DFT results

- TiTaIrNi5 (space group Pmm2): PET-OMat-S (machine-learned potential) volume per atom 13 Å^3/atom
- Y2C electride (space group R-3m), +1.5% biaxial strain in the (10-10) plane: r2SCAN volume per atom 24 Å^3/atom; vs experiment: unstrained Y2C (R-3m): volume 22.71 Å³/atom (diffraction)
- Si2CN4 (space group Aea2), -3% biaxial strain in the (010) plane: GFN1-xTB (tight binding) theoretical minimum direct band gap 3.773 eV
- SnHgSeTe (space group P63mc), at 4.5 GPa: r²SCAN+rVV10 spectral reflectance at 589 nm 39.73 %, RI at 589 nm 3.748, k (589 nm) 1.527, RI at 193 nm 1.446, k (193 nm) 2.266
- Fe3PtNi4 (space group C2/m), -1.5% biaxial strain in the (010) plane: r2SCAN density of states within about 0.2 eV of the Fermi energy 0.506 states/eV per atom, spin polarization around the Fermi energy -45.40 %, maximum spin magnetic moment on a single atom 3.030 Bohr magnetons
- SnCoIrMn (space group F-43m): PBEsol incompressibility 207 GPa
- C3H6N10Te3 (space group P1), at 2 GPa: HSE06+D3(BJ) (remark: doubtful) theoretical minimum direct band gap 0.411 eV
- Ti3Rh6SnGe2 (space group Immm): PBEsol density of states within about 0.4 eV of the Fermi energy 0.535 states/eV per atom
- In2CN2O2 (space group P63/mmc): HSE06 me* 0.42 m_e
- Co2NiAg3 (space group P3m1), -1% biaxial strain in the (0001) plane: MACE-MPA-0 (machine-learned potential) energy difference ΔE with respect to the unstrained lattice 2.723 meV atom⁻¹, ⟨σ∥⟩ (tension positive) -3.064 GPa
- Zn4Cu2Sc8MgLi (space group P2/m): PBEsol volume per atom 18 Å^3/atom
- IrRuLaAsP (space group Imm2): r2SCAN theoretical density 9.540 g/cm^3, average nearest-neighbor distance 2.534 Å
- Ni2Cd (space group Pnma): MACE-MPA-0 (machine-learned potential) heat of formation 0.1 eV per atom
- Au3Nb4 (space group P6/mmm): r2SCAN theoretical band gap Eg 0.0 eV
- Al5CuSe8 (space group F-43m): AM05 theoretical band gap Eg 0.6 eV
- ordered Sc2S0.5Se2.5 (space group C2/m): HSE06 (remark: doubtful) theoretical minimum direct band gap 0.615 eV